{"formula": "ScAlCO", "sg": "P63mc", "xc": "MS0", "volume [Å3/atom]": 11.7, "measured": "ScAlCO (R-3m): volume 11.55 Å³/atom (293 K, diffraction)"}
{"formula": "manganese carbide Mn2C", "sg": "I4/mcm", "xc": "PET-OMat-S (machine-learned potential)", "remark": "without LO-TO splitting", "top zone-centre optical mode [cm⁻¹]": 506}
{"formula": "indium gallium phosphide In2GaP3", "sg": "I-4m2", "case": "-2.25% biaxial strain in the (001) plane", "xc": "PET-OMAD-S (machine-learned potential)", "mean κ_lat (T = 300 K) [W/(m·K)]": 33.73, "in-plane (⊥ c) lattice thermal conductivity at room temperature [W/(m·K)]": 36.82, "κl,avg (300 K, no isotope scattering) [W/(m·K)]": 34.35}
{"formula": "Rh2In3", "sg": "P-3m1", "case": "at 16 GPa", "xc": "rMS-RPBEl", "density of states N(E) averaged over approximately EF ± 0.2 eV [states/eV per atom]": 0.581}
{"formula": "Ni-Pt-Co compound NiPt2Co", "sg": "P4/mmm", "xc": "PET-OMat-S (machine-learned potential)", "remark": "doubtful: the cell and its end members may not have kept one structure", "enthalpy of mixing ΔH_mix from the Pm-3m end members Ni3Co and Pt3Co [meV/atom]": -48.03}
{"formula": "strontium yttrium ruthenium silicide SrYRu2Si2", "sg": "P4mm", "case": "on the lattice of LaYRu2Si2", "xc": "r2SCAN+SOC", "density of states N(E) averaged over approximately EF ± 0.2 eV [states/eV per atom]": 0.654}
{"formula": "Ta-Ru-Cu compound Ta3Ru4Cu", "sg": "Pmmm", "xc": "WC", "remark": "doubtful: it includes the strain energy of another functional's geometry", "formation energy per atom [eV atom⁻¹]": -0.28}
{"formula": "Ge2S3Te", "sg": "Pm", "xc": "rVV10", "frequency of the lowest Γ-point optical mode (negative values denote imaginary frequencies) [cm⁻¹]": 45.70}
{"formula": "cesium mercury sulfide Cs2HgS2", "sg": "I4/mmm", "xc": "BEEF-vdW", "theoretical E_gap [eV]": 1.99}
{"formula": "potassium thallium lead chloride KTlPb2Cl6", "sg": "R3", "case": "+3% biaxial strain in the (10-10) plane, other dimensions held", "xc": "DFT (PBEsol)", "E_strain [meV/atom]": 7.935, "mean in-plane stress (negative in compression) [GPa]": 1.189}
{"formula": "Mg2Si", "sg": "Fm-3m", "case": "+3% biaxial strain in the (110) plane", "xc": "WC", "volume [Å3/atom]": 22.1, "measured": "unstrained Mg2Si (Fm-3m): volume 21.22 Å³/atom (diffraction)"}
{"formula": "PbSi3CGe3", "sg": "Pmm2", "xc": "PET-MAD-S 1.6 (machine-learned potential)", "frequency of the lowest Γ-point optical mode (negative values denote imaginary frequencies) [cm⁻¹]": 79.81}
{"formula": "Pd-Ag compound PdAg", "sg": "Pmmn", "xc": "DFT (PBEsol)", "K0 [GPa]": 158}
{"formula": "Li3VTe4", "sg": "P-43m", "xc": "DFT (PBEsol)", "theoretical E_gap [eV]": 0.85}
{"formula": "magnesium cadmium sulfide MgCd2S3", "sg": "P3m1", "case": "+3.6% biaxial strain in the (0001) plane", "xc": "DFT (PBEsol)", "out-of-plane strain normal to (0001) [%]": -3.125}
{"formula": "Ti-Nb-Pd-Pt compound Ti3NbPdPt", "sg": "I4/mmm", "xc": "GAM", "density of states N(E) averaged over approximately EF ± 0.4 eV [states/eV per atom]": 1.335}